r2SCAN meta-GGA run on Rb3NpF8 (I4/mmm) finished: V/N = 19.1 A^3/atom
r2SCAN meta-GGA run on MgGaGe (No. 166) finished: V/N = 20.9 A^3/atom
r2SCAN+U run on Tl2UI2Br4 (No. 12) finished: V/N = 39.2 A^3/atom
r2SCAN meta-GGA run on Sr3ReO6 (No. 14) finished: V/N = 14.7 A^3/atom
r2SCAN+rVV10 run on La3GeS2 (No. 164) finished: V/N = 27.3 A^3/atom
r2SCAN meta-GGA run on LiMgAuSn (No. 216) finished: V/N = 18.2 A^3/atom; vs experimental value: volume 16.89 Å³/atom (diffraction)
r2SCAN meta-GGA run on Co3NiAlGe3 (No. 146) finished: V/N = 12.0 A^3/atom
r2SCAN meta-GGA run on SrScGa2Al2 (No. 164) finished: V/N = 21.8 A^3/atom
r2SCAN meta-GGA run on Y3Ni2Ir7 (No. 166) finished: V/N = 16.7 A^3/atom
r2SCAN meta-GGA run on FeCoNi2 (No. 123) finished: V/N = 10.9 A^3/atom
r2SCAN meta-GGA run on CuTiTe2 (No. 11) finished: V/N = 23.5 A^3/atom
r2SCAN meta-GGA run on La6IrPd5 (No. 71) finished: V/N = 24.4 A^3/atom